MACE-MPA-0 (machine-learned potential) gives As2O3 (arsenic trioxide) (#43) (remark: doubtful: it includes the strain energy of another functional's geometry) a ΔEf of -1.34 eV atom⁻¹. As measured, As2O3 (phase not stated) has a formation enthalpy of -157 kcal/mol (298 K).

DFT-r2SCAN gives a (110) slab of B3 aluminum phosphide (thickness t = 5.8 Å) an ionization energy of 5.79 eV.

DFT (LDA) gives a nanosheet of O4Sn3Zn (#25) (1 layer thick) (remark: doubtful: it relaxed to a cell whose proportions differ from the given one's by over 8%) an EA of 2.31 eV.

r2SCAN+D3(BJ) gives MoSe2Te2W (#6) an average electron effective mass of 0.54 m0.

PET-OMat-S+D3(BJ) (machine-learned potential) gives a neutral missing Zn atom (v_Zn) (site 3 of 4) in 8H-zinc sulfide (#186) (48-atom cell, S-rich growth conditions) an E_form of 2.09 eV.

HSEsol gives a slab model of the (110) surface of AlN2Sc (slab thickness ca. 8 Å, Miller indices {100} in the underlying cubic lattice, Lu substitution at the outermost Sc positions) an EA of 1.51 eV.

HSE06@PBE predicts that zinc-blende aluminum nitride has a calculated direct band gap of 5.311 eV. Experimentally, AlN (F-43m) has a smallest direct gap of 5.93 eV (film, spectroscopic ellipsometry).

RPBE gives a (11-20) slab of LiGaTe2 (lithium gallium telluride) (#160) (thickness t = 6.5 Å) (remark: doubtful: it includes the strain energy of another functional's geometry) a surface formation energy of 0.13 J m⁻².

PET-OMat-S (machine-learned potential) gives a neutral missing In atom (v_In) in Cu3In2O6Sc (#12) (vs. pure elements, 36 atoms/cell) an E_form of 4.78 eV.

DFT-PBE predicts that an As substitutional on C (As_C) in CSi3 (#160) (1-in-7 replacement) (remark: doubtful) has a density of states within about 0.4 eV of the Fermi energy of 0.201 states/eV per atom.

DFT-PBE gives a (11-20) slab of CGe3 (#160) (thickness t = 7.3 Å) an EA of 4.19 eV.

DFT-PBEsol predicts that the (110) surface of V2CN (P4/mmm) (6.2 Å film) has a density of states within about 0.2 eV of the Fermi energy of 0.890 states/eV per atom.

DFT-r2SCAN gives GeSn (#186) a ΔEf of 0.04 eV atom⁻¹.

DFT (LDA) predicts that a (110) slab of chalcopyrite silver gallium selenide (#122) (thickness t = 4.2 Å) has an ionization energy of 6.06 eV.

PET-OMAD-S (machine-learned potential) gives Ti2ZrTaGe4Si4 (C222) a volume of 15.4 A^3/atom.

DFT-PBEsol gives ThCu2Si2 (I4/mmm) a density of states within about 0.4 eV of the Fermi energy of 0.306 states/eV per atom.